Calculations on TaNi₃GeSi₃ (space group Pm) (biaxial ε∥ = +1.5%, (001) plane) with PBE yield a volume per atom of 13.9 Å^3/atom.

With PBEsol, we obtain for LiLaVAs2 (space group Pmmm) (spins alternating (001) planes) a volume per atom of 19.0 Å^3/atom.

Calculations on SbTe (space group Fm3̄m) with PBEsol yield a volume per atom of 30.3 Å^3/atom.

Calculations on Co₂NiSi₆ (space group I4/mmm) (ε_[100] = -2%, uniaxial) with PBE yield a volume per atom of 12.8 Å^3/atom.

Calculations on TiO₂ (space group P4₂/nmc) with PET-OMat-S (machine-learned potential) yield a volume per atom of 10.2 Å^3/atom. In experiments on TiO2 (P42/mnm), the volume is 10.40 Å³/atom (diffraction).

Calculations on Cd₂GaTaAs₄ (space group Pmm2) with PET-OMat-S (machine-learned potential) yield a volume per atom of 27.0 Å^3/atom.

Calculations on Ta6Mo (space group C2/m) (+3% uniaxial strain along [010]) with EAM (force field) yield a volume per atom of 17.8 Å^3/atom.

With PBEsol, we obtain for CrMoO₆ (space group P4/mbm) a volume per atom of 12.0 Å^3/atom.

With rigid-ion Morse (force field), we obtain for ZrTiO4 (space group Cmmm) (+0.75% uniaxial strain along [001]) a volume per atom of 11.6 Å^3/atom.

With PBEsol, we obtain for PdIrGeSi (space group Pm) a volume per atom of 15.0 Å^3/atom.

With MACE-MPA-0 (machine-learned potential), we obtain for CSi₃ (space group R3m) (biaxial ε∥ = +2.4%, (0001) plane) a volume per atom of 15.2 Å^3/atom.

Calculations on Tm₂Mn₁₂InSn₁₁ (space group P6̄m2) with PBE yield a volume per atom of 17.7 Å^3/atom.

With PBE+D3(BJ), we obtain for ordered MoSSe₀.₂₅Te₀.₇₅ (space group Pm) (biaxial ε∥ = -0.5%, (001) plane) a volume per atom of 20.4 Å^3/atom.

Calculations on Al3B3N4As2 (space group P3m1) (at 4.5 GPa) with PET-OMAD-S+D3(BJ) (machine-learned potential) yield a volume per atom of 10.5 Å^3/atom.

With PBEsol, we obtain for δ′-NbN (biaxial ε∥ = -0.5%, (0001) plane) a volume per atom of 10.3 Å^3/atom. Experiment gives unstrained NbN (P63/mmc) a volume of 10.55 Å³/atom (diffraction).

Calculations on ordered LiTa₀.₅Nb₀.₅O₃ (space group C2) (ε_[010] = +2.4%, uniaxial) with SevenNet-l3i5+D3(BJ) (machine-learned potential) yield a volume per atom of 12.1 Å^3/atom.

With r2SCAN+rVV10, we obtain for rock-salt CdS a volume per atom of 20.1 Å^3/atom. As measured, CdS (F-43m) has a volume of 24.81 Å³/atom (diffraction).

Calculations on Ag (space group R3̄m) (ε_[11̄00] = +1.5%, uniaxial) with SCC-DFTB (tight binding) yield a volume per atom of 19.3 Å^3/atom. In experiments on unstrained Ag (Fm-3m), the volume is 17.06 Å³/atom (diffraction).

With vdW-DF, we obtain for PdNi₅Al₆ (space group C2/m) a volume per atom of 13.0 Å^3/atom.

With SevenNet-l3i5 (machine-learned potential), we obtain for ordered Sn₀.₇₅Ge₀.₂₅O₂ (space group Pmmm) a volume per atom of 11.9 Å^3/atom.

Calculations on ZrNiSi₂ (space group Pmc2₁) (biaxial ε∥ = +0.5%, (100) plane) with r2SCAN yield a volume per atom of 15.1 Å^3/atom.

Calculations on NbWC (space group P3m1) (+0.5% uniaxial strain along [11-20]) with vdW-DF-C09 yield a volume per atom of 13.1 Å^3/atom.

Calculations on MgZn₂O₃ (space group P3̄m1) (at p = 3 GPa) with PET-MAD-S 1.6 (machine-learned potential) yield a volume per atom of 9.4 Å^3/atom.

With PBEsol, we obtain for ordered CoGe₀.₄Si₀.₆ (space group C2/m) (biaxial ε∥ = -1.5%, (001) plane) a volume per atom of 11.0 Å^3/atom.

With PBE+D3(BJ), we obtain for InGaAsSb (space group R3m) (-3% biaxial strain in the (0001) plane) a volume per atom of 28.0 Å^3/atom.

With LDA, we obtain for ordered W₀.₂₅Mo₀.₇₅N (space group P3m1) (P3m1 ordering, 12% unlike pairs) a volume per atom of 9.7 Å^3/atom.

With PBE+U, we obtain for SrNi₂B₂O₇ (space group C2) a volume per atom of 14.9 Å^3/atom.

With PBEsol, we obtain for cubic Laves phase EuAl₂ a volume per atom of 20.9 Å^3/atom.

Calculations on GaAl₂P₃ (space group I4̄m2) (biaxial ε∥ = -1%, (100) plane) with GFN1-xTB (tight binding) yield a volume per atom of 21.5 Å^3/atom.

Calculations on Ag5Ge2 (space group R-3m) with MACE-MPA-0 (machine-learned potential) yield a volume per atom of 19.0 Å^3/atom.

Calculations on MnFe₂Pd₄Ni₅ (space group Pmm2) (biaxial ε∥ = +1.2%, (100) plane) with PBEsol yield a volume per atom of 12.4 Å^3/atom.

With PBE, we obtain for ScNi₂Cu₄ (space group Pnma) a volume per atom of 13.2 Å^3/atom.